HSE06 hybrid DFT predicts that AgCrP2S6 in P2/c (+1.2% uniaxial strain along [001]) (remark: not the ground state; doubtful: the step to a band edge, which was taken from another method's bands, may not hold here) has a calculated electronic band gap of 2.13 eV. In experiments on unstrained AgCrP2S6 (P2/c), the optical gap is 1.32 eV (300 K, absorption onset from transmission and reflection).
DFT (PBEsol) predicts that C$_{12}$H$_{36}$Br$_2$P$_4$Tc in I$\bar{4}$2m (external pressure of 3 GPa) has a magnetic moment per atom of 0.02 μ_B/atom.
OFR2 gives Mn4Fe2PbSi in P-4m2 (remark: doubtful) a D(E) averaged from about 0.2 eV below to about 0.2 eV above E$_F$ of 0.529 states/eV per atom, a spin polarization near the Fermi level of 85.21 % and a largest local magnetic moment (spin contribution) of 3.077 μ_B.
r2SCAN meta-GGA gives FePTa$_4$ in P4/mcc (remark: doubtful: two programs disagree under PBEsol) a n(589 nm) of 4.356, an extinction coefficient k at 589 nm of 2.999 and an extinction coefficient k at 193 nm of 2.395.
rVV10 gives carbon dioxide (CO$_2$) in Pnma a lowest optical phonon frequency at Γ (imaginary shown as negative) of 46.61 cm⁻¹.
DFT (PBEsol) gives MnZnF4 in P-1 (remark: not the ground state) a conduction-band effective mass of 0.46 m_0.
SevenNet-0 (machine-learned potential) predicts that AlGeIn$_2$La$_6$ in F222 has a ΔE$_f$ of -0.49 eV per atom.
PET-MAD-S 1.6 (machine-learned potential) gives AlHfPd$_6$ in Amm2 a transverse wave speed c$_T$ in a polycrystalline solid of 2.503 km s⁻¹ and a Θ$_D$ (elastic) of 336.3 K.
PET-OMat-S (machine-learned potential) gives neptunium disilicide (NpSi$_2$) in C2/c ((010) in-plane biaxial strain of +2%) an E$_{strained}$ − E$_{unstrained}$ of 9.974 meV per atom and an average of the two in-plane principal stresses (tension taken as positive) of 4.150 GPa.
DFT (PBEsol) predicts that Ba3W2O9 in R-3m has a B$_0$ of 112 GPa.
DFT (PBEsol) predicts that FN$_2$Na$_2$ in C2/m has a spectral reflectance at 589 nm of 32.18 %, a n(589 nm) of 0.424, an extinction coefficient k at 589 nm of 0.688, a n(193 nm) of 1.760 and an extinction coefficient k at 193 nm of 0.213.
MACE-MPA-0 (machine-learned potential) predicts that N$_4$Ti$_3$Zr in Cmmm has a cell volume per atom of 10.3 Å^3/atom.